Calculated properties

compound, symmetry, case, theory, remark, result, experimental value
Ga2Zn3Se6, R3, +1% biaxial strain in the (10-10) plane, hybrid DFT (HSE06), -, calculated E_gap 2.21 eV, -
NiCs2Cl5, P4/mmm, -, DFT-PBEsol, -, heat of formation -1.39 eV per atom, -
Ta3VCo2, Fmm2, +1% uniaxial strain along [001], hybrid DFT (HSE06), -, V/N 14.6 Å^3/atom, -
InCd2Sc3, P4/mmm, "+2.4% biaxial strain in the (100) plane, other dimensions held", DFT (r2SCAN), -, mean nearest-neighbour distance 3.101 Å; shortest Cd–neighbor distance in the first coordination shell 3.083 Å; maximum first-shell Cd–neighbour separation r_max 3.113 Å, -
Bi2Sc4PSe, P4/mmm, -, r²SCAN+rVV10, -, calculated E_gap 0.00 eV, -
CuCoRu2W4, Amm2, -, PET-OMat-S (machine-learned potential), -, bulk modulus B0 256 GPa, -
PbTl2Br4, C2/m, -2.4% uniaxial strain along [100], hybrid DFT (HSE06), -, maximum first-shell Br–neighbour separation r_max 3.708 Å; mean transverse normal strain 0.746 %, -
ordered Zr0.25Ti1.75N, Amm2, +0.8% uniaxial strain along [100], DFT (r2SCAN), -, V/N 12.9 Å^3/atom, -
C8H18N2Te4, C2/m, +0.75% biaxial strain in the (100) plane, HSE06+D3(BJ), -, conduction-band effective mass 1.19 m_e, -
Nb5CN4, R-3m, -, DFT-PBEsol, doubtful, density of states within about 0.2 eV of the Fermi energy 0.481 states/eV per atom, -
BiCa2I, R-3m, on the lattice of Sr2BiI, DFT (LDA), -, bulk modulus B0 17 GPa, -
Ta5Mn4Fe, P4/mmm, -, PBEsol+SOC, -, density of states within about 0.2 eV of the Fermi energy 0.438 states/eV per atom; max. atomic spin moment ms 0.886 μ_B; maximum on-site orbital magnetic moment (absolute value) 0.036 μ_B, -
WLaO4, Cmmm, -, DFT-PBEsol, without LO-TO splitting, highest phonon wavenumber at q = 0 (without LO–TO splitting) 790 1/cm, -
RhV, Pmma, -, N12, -, density of states within about 0.4 eV of the Fermi energy 1.175 states/eV per atom, -
Yb4SiSe3, Pmmm, -, DFT-PBEsol, -, calculated E_gap 0.00 eV, -
Al3AuNb2, R-3m, -, MACE-MPA-0 (machine-learned potential), without LO-TO splitting, highest phonon wavenumber at q = 0 (without LO–TO splitting) 490 1/cm, -
HgMg5S4Se2, P3m1, -3% biaxial strain in the (11-20) plane, MGGAC, -, calculated E_gap 2.19 eV, -
ordered La4PtSeTe0.5S1.5, C2/m, -, r²SCAN+SOC, -, calculated E_gap 0.00 eV, -
BiO2, C2/c, -, evGW0@r²SCAN, -, calculated E_gap 2.56 eV, optical gap = 2.0 eV (at an unstated temperature)
CF4 phase II, -, at 4 GPa, r²SCAN+D4, -, V/N 10.1 Å^3/atom, CF4 (C2/c) at ambient pressure: volume = 13.32 Å³/atom (diffraction)
SnClI, Pnma, -, hybrid DFT (HSE06), -, calculated minimum vertical band gap 3.171 eV, -
Al3Ni2Co3Ti2, P4mm, -, DFT (r2SCAN), -, V/N 12.3 Å^3/atom, -
Fe2SrO6, P6_3/mcm, -, DFT (r2SCAN), not the ground state, conduction-band effective mass 2.36 m_e, -
K4Cd4As2BiSb, I4mm, -, hybrid DFT (HSE06), -, calculated minimum vertical band gap 0.557 eV; hole effective mass (harmonic mean over directions) 0.168 m_e, -
NiCrGe, P6_3/mmc, -, DFT-PBEsol, not the ground state, crystallographic density Dx 8.443 g/cm^3; mean nearest-neighbour distance 2.406 Å; lattice parameter a 4.034 Å; cell length c 5.117 Å; mean distance between the nickel site and the 11 closest atoms 2.550 Å, -
InGa4P2As3, Imm2, "-3% uniaxial strain along [010], other dimensions held", DFT (r2SCAN), -, conduction-band effective mass 0.08 m_e, -
Al4MoNb3, P-1, -, DFT (r2SCAN), doubtful: it includes the strain energy of another functional's geometry, energy per atom referenced to the I4mm atomic arrangement 1.892 meV atom⁻¹, -
Al4Fe3, I4/mmm, -, DFT (r2SCAN), -, net magnetic moment μ 0.83 μ_B/atom, -
Pb3H4Br2, P-3m1, -, DFT (LDA), -, heat of formation -0.25 eV per atom, -
Ni6Pd2CoFe3, P4mm, "+1.5% biaxial strain in the (110) plane, other dimensions held", DFT-PBEsol, -, net magnetic moment μ 1.24 μ_B/atom, -
GeSb2Te4, R-3m, +1.5% biaxial strain in the (0001) plane, DFT-PBEsol, -, density of states within about 0.2 eV of the Fermi energy 0.388 states/eV per atom; mean biaxial stress (tension positive) 0.831 GPa, -
NiCoZr2Sb2, P-4m2, -, hybrid DFT (HSE06), -, V/N 18.5 Å^3/atom, -